Simulation summary

rhombohedral In4AsSb3 (space group R3m) by DFT (LDA) -> atomic volume 32.2 Å^3/atom
cubic MnS2 (space group Pa-3) by DFT (PBEsol) -> atomic volume 13.4 Å^3/atom
monoclinic Zn2PbSn (space group Pm), -1% isotropic strain within the (001) plane by optB86b-vdW -> atomic volume 22.2 Å^3/atom
tetragonal NiRu (space group P4/mmm) by DFT (r2SCAN) -> atomic volume 12.1 Å^3/atom
orthorhombic Fe6Co5Ni (space group Pmmm) by MEAM (force field) -> atomic volume 11.6 Å^3/atom
alpha-WO3 (space group P4/nmm) by DFT (PBEsol) -> atomic volume 13.9 Å^3/atom [experiment: volume = 13.83 Å³/atom (diffraction)]
orthorhombic ZrSiO4 (space group Cmmm) by MACE-MPA-0 (machine-learned potential) -> atomic volume 10.6 Å^3/atom [experiment: ZrSiO4 (I41/amd): volume = 10.91 Å³/atom (diffraction)]
HfMoO5 (space group Pmn21), at 6 GPa by DFT (PBE) -> atomic volume 14.0 Å^3/atom
trigonal InGaAl2N4 (space group P3m1) by DFT (PBEsol) -> atomic volume 11.9 Å^3/atom
trigonal VSiC2 (space group P3m1), non-spin-polarized by DFT (r2SCAN) -> atomic volume 11.0 Å^3/atom
Ca2AgSn (space group Amm2), -1.6% uniaxial strain along [001] by DFT (PBE) -> atomic volume 28.1 Å^3/atom
α-Hf, at a pressure of 4.5 GPa by CHGNet 0.3.0 (machine-learned potential) -> atomic volume 21.4 Å^3/atom [experiment: Hf (P63/mmc) at ambient pressure: volume = 22.38 Å³/atom (diffraction)]
trigonal Ni2In3 (space group P-3m1) by DFT (PBEsol) -> atomic volume 17.3 Å^3/atom [experiment: volume = 17.65 Å³/atom (diffraction)]
rhombohedral InGaP2 (space group R3m), +1% isotropic strain within the (0001) plane by DFT (PBE) -> atomic volume 24.0 Å^3/atom
trigonal AgPd (space group P3m1) by DFT (PBE) -> atomic volume 16.4 Å^3/atom
tetragonal SnGe3 (space group P-4m2) by SevenNet-l3i5 (machine-learned potential) -> atomic volume 26.3 Å^3/atom